Al$_{2}$Ga$_{2}$InN$_{5}$ (R3m, #160) by WC => mean electron effective mass 0.19 m_e
Ti$_{2}$PbCaO$_{6}$ (P4/mmm, #123) by DFT-PBEsol (remark: doubtful) => mean electron effective mass 0.59 m_e
antiperovskite AlLa$_{3}$N by DFT-PBE => Poisson's ratio (Hill average) 0.233, longitudinal speed of sound in a polycrystal 4.718 km/s, transverse speed of sound in a polycrystal 2.786 km/s, elastic Debye temperature 306.6 K
SnSi$_{2}$Ge$_{3}$ (Cc, #9), +1.5% biaxial strain in the (001) plane, other dimensions held by HSE06@PBE => calculated smallest direct gap 0.763 eV
VMoS$_{4}$ (P$\bar{6}$m2, #187), -1.2% biaxial strain in the (0001) plane by PBE+D3(BJ) => volume 16.5 Å³/atom
Ge$_{2}$SiN$_{4}$ (R3m, #160) by PBE+D3(BJ) => calculated smallest direct gap 2.035 eV
ZnCd$_{5}$S$_{5}$Se (P3m1, #156), at 1 GPa by DFT-PBE => calculated smallest direct gap 0.742 eV
InGaSe2, sheet by DFT (r2SCAN) => ionization energy 6.16 eV
Ti$_{2}$PbSnO$_{6}$ (P4mm, #99) by MACE-MPA-0 (machine-learned potential) => elastic constant C44 25.95 GPa, Poisson's ratio (Hill average) 0.265, longitudinal speed of sound in a polycrystal 4.478 km/s, transverse speed of sound in a polycrystal 2.533 km/s, elastic Debye temperature 343.5 K
AlYN$_{2}$ (P3m1, #156) by MACE-MPA-0 (machine-learned potential) => formation energy -1.26 eV/atom
spinel nickel germanate, spins ferromagnetic by PBEsol+U => net magnetic moment 0.57 μB/atom
In8P7As (R3), -3.6% uniaxial strain along [0001], other dimensions held by PET-MAD-S 1.6 (machine-learned potential) => energy relative to the unstrained cell 11.24 meV/atom, uniaxial stress, positive in tension -4.247 GPa
Mg3SnZn2O6 (Cm) by MACE-MPA-0 (machine-learned potential) => lowest optical phonon at the zone centre (negative if imaginary) 57.09 cm⁻¹
Sc$_{2}$LuLaO$_{6}$ (P$\bar{3}$m1, #164) by DFT (LDA) => density 6.170 g/cm³, mean distance to the nearest neighbour 2.077 Å, lattice constant a 3.588 Å, lattice constant c 12.06 Å, mean distance from the Lu site to its 6 nearest neighbours 2.258 Å
super-Cmcm indium antimonide, -0.8% uniaxial strain along [001] by DFT-PBE => calculated band gap 0.00 eV; vs expt.: unstrained InSb (cubic, F-43m): band gap 0.18 eV (300 K)
Sn$_{2}$MoSe$_{6}$ (C2/m, #12) by rVV10 (remark: not the ground state) => density of states within about 0.2 eV of the Fermi level 0.498 states/eV per atom, spin polarisation near the Fermi level 30.04 %, largest spin moment on one atom 0.565 μB
zirconium diarsenide (ZrAs$_{2}$) (Pnma, #62), +6.75% shear strain between [100] and [010] by DFT (r2SCAN) => density of states within about 0.4 eV of the Fermi level 0.183 states/eV per atom, energy relative to the unstrained cell 28.07 meV/atom, shear stress 6.554 GPa
Ruddlesden-Popper ZrBa$_{2}$O$_{4}$ by rigid-ion Morse (force field) => volume 17.0 Å³/atom; vs expt.: volume 17.16 Å³/atom (diffraction)
FeNiSi2 (P21), +1% uniaxial strain along [100] by DFT-PBE => lattice constant a 4.499 Å, lattice constant b 4.461 Å, lattice constant c 4.450 Å, density 6.349 g/cm³, mean distance to the nearest neighbour 2.311 Å, shortest distance from Si to its first shell of neighbours 2.289 Å
Mg$_{2}$SSe (P$\bar{4}$m2, #115) by r2SCAN+D3(BJ)-ATM => bulk modulus 56 GPa
spinel zirconium(IV) nitride by HSE06@PBE => calculated smallest direct gap 1.984 eV; vs expt.: Zr3N4 (cubic (c-Zr3N4), I-43d): band gap 1.6 eV
Mg$_{4}$CdS$_{5}$ (R3m, #160) by DFT-PBEsol => calculated band gap 2.24 eV
C (Fd-3m), -1% biaxial strain in the (001) plane by DFT-PBEsol => mean electron effective mass 0.39 m_e; vs expt.: unstrained C (diamond, Fd-3m): electron mass 0.386 m_e (single crystal, conductivity, time-resolved cyclotron resonance)
ZnCd$_{3}$Te$_{2}$Se$_{2}$ (Cmm2, #35), +1% biaxial strain in the (010) plane by DFT (LDA) (remark: doubtful: the gap is so narrow that the bands may be inverted) => mean electron effective mass 0.03 m_e
calcium chloride (CaCl$_{2}$) (Fm$\bar{3}$m, #225) by DFT (r2SCAN) => bulk modulus 44 GPa
stannite-type CZTSe by HSEsol => calculated smallest direct gap 0.406 eV; vs expt.: Cu2ZnSnSe4 (tetragonal (kesterite or stannite), I-4): band gap 0.95 eV (300 K, spectroscopic ellipsometry)
Zn$_{5}$SeTe$_{4}$ (Imm2, #44) by DFT (r2SCAN) => longest distance from Zn to its first shell of neighbours 2.653 Å
Hf3Si5C8 (P-4) by PET-OMAD-S (machine-learned potential) => shear modulus (Hill average) 65.11 GPa, Young's modulus (Hill average) 174.6 GPa, elastic constant C11 267.8 GPa, elastic constant C12 138.1 GPa, elastic constant C13 152.3 GPa, elastic constant C33 225.5 GPa
MgCdZn2Te4 (Cm), +1.5% biaxial strain in the (001) plane, other dimensions held by PET-OMAD-S (machine-learned potential) => energy relative to the unstrained cell 3.911 meV/atom, mean in-plane stress, positive in tension 1.320 GPa
SiO2 (P6222), +1% uniaxial strain along [0001] by DFT (r2SCAN) => mean electron effective mass 0.52 m_e; vs expt.: SiO2 (amorphous): electron mass 0.5 m_e (film, tunnelling effective mass, thermally grown thin oxide, Fowler-Nordheim tunnelling)
rock-salt LaP (Fm-3m), +3% biaxial strain in the (001) plane by DFT-PBE (remark: doubtful) => density of states within about 0.2 eV of the Fermi level 0.070 states/eV per atom
ScAlZrO5 (Amm2), at 6 GPa by WC => mean electron effective mass 1.88 m_e